Simulation summary

LaYAl2O6 (space group I-42m), -2% biaxial strain in the (001) plane / optB86b-vdW / theoretical minimum direct energy gap: 3.496 eV
monoclinic PbGe₃Se₄ (space group Pm), under biaxial strain of -1.5% in the (001) plane / rev-vdW-DF2 / conduction-band effective mass: 0.22 m₀
YSbSe3 (space group Immm) / MACE-MPA-0 (machine-learned potential) (remark: doubtful: it relaxed to a cell whose proportions differ from the given one's by over 8%) / volume per atom: 29 A^3/atom
alpha-tantalum metal, at 12 gigapascals / EAM (force field) / volume per atom: 17 A^3/atom; vs experimental value: Ta (Im-3m) at ambient pressure: volume 18.01 Å³/atom (diffraction)